First-principles data

Crystal & Space group & System & Theory & Remark & Highest-frequency Γ mode without LO–TO splitting [1/cm] & measured \\
\hline
hieratite (potassium fluorosilicate) & - & (001) in-plane biaxial strain of +1% & r2SCAN meta-GGA & without LO-TO splitting & 738 & unstrained K2SiF6 (Fm-3m): highest zone-centre phonon = 740 cm⁻¹ (powder, infrared absorption in Nujol mull) \\
Ta2Ti2CN & Pm & - & MACE-MPA-0 (machine-learned potential) & without LO-TO splitting & 591 & - \\
WO3 & Pm-3m & +1% biaxial strain in the (110) plane & DFT (PBEsol) & without LO-TO splitting & 585 & - \\
boron nitride & Fmm2 & (010) in-plane biaxial strain of -3.6% & optB88-vdW & without LO-TO splitting & 1568 & unstrained BN (hexagonal, AA' stacking, P63/mmc): highest zone-centre phonon = 1366 cm⁻¹ (Raman spectroscopy) \\
HfMoN2 & P-6m2 & - & DFT (PBEsol) & without LO-TO splitting & 552 & - \\
barium hydride fluoride & F-43m & - & SevenNet-l3i5 (machine-learned potential) & without LO-TO splitting & 784 & - \\
Co$_6$Fe$_7$Ni & P2/m & - & PET-OMat-S (machine-learned potential) & without LO-TO splitting & 278 & - \\
ordered AlSe$_{0.5}$S$_{0.5}$ & Pmn2$_1$ & - & DFT (PBE) & without LO-TO splitting & 458 & - \\
2H-tin(IV) sulfide & P-3m1 & uniaxial [1-100] strain of -1% & PBE+D3(BJ) & without LO-TO splitting & 338 & unstrained SnS2 (P-3m1): highest zone-centre phonon = 339 cm⁻¹ (single crystal, room-temperature far-infrared reflectivity) \\
stannic oxide & P-3m1 & - & PBE+D3(BJ) & without LO-TO splitting & 487 & SnO2 (rutile, P42/mnm): highest zone-centre phonon = 777 cm⁻¹ (single crystal, B2g mode) \\
CuMnO$_7$V$_2$ & C2 & - & SevenNet-l3i5 (machine-learned potential) & without LO-TO splitting & 866 & - \\
hcp copper & - & (0001) in-plane biaxial strain of -0.8% & DFT (PBEsol) & without LO-TO splitting & 260 & - \\